Calculated properties

Formula	Space group	Case	Method	Remark	Theoretical direct gap Eg^dir [eV]	observed
red bronze KMo3O9	-	single point on the r2SCAN geometry	DD-r²SCANH with spin-orbit coupling	-	1.26	-
Hg3Se2Br2	C2/m	-	BLYP	it relaxed far from the starting structure	1.44	band gap 2.22 eV (direct)
CsSbS2	P21/c	-	HSE	-	2.76	-
orpiment (As2S3)	-	r2SCAN+rVV10 optimized structure	HISS	-	3.31	As2S3 (phase not stated): smallest direct gap 2.9 eV (single crystal, optical absorption and reflectivity)
Ruddlesden-Popper Sr2TiO4	I4/mmm	single point on the r2SCAN geometry	DD-RSH-CAM with spin-orbit coupling	-	5.04	-
monoclinic HfO2	P21/c	-	vdW-DF2	-	4.04	smallest direct gap 5.61 eV (monoclinic, powder, 300 K, diffuse reflectance)
K2Ce(PO4)2	I41/amd	-	BLYP	-	1.35	K2Ce(PO4)2 (P21/c): band gap 2.46 eV (optical absorption)
ZnSeO3	Pbca	-	LAK	-	4.71	-
Cs3Bi2Br9	P-3m1	on the r2SCAN+rVV10 structure	evGW0	-	4.31	band gap 2.5 eV
orthorhombic PbBr2	-	-	vdW-DF3-opt2	-	3.10	optical gap 3.97 eV (8 K, polarized reflectance)
NaCl-type BaO	-	-	HSE	-	3.30	smallest direct gap 3.98 eV (NaCl type, single crystal, 2 K, direct gap at X point)
orthorhombic PdS2	-	-	AM05	-	1.28	-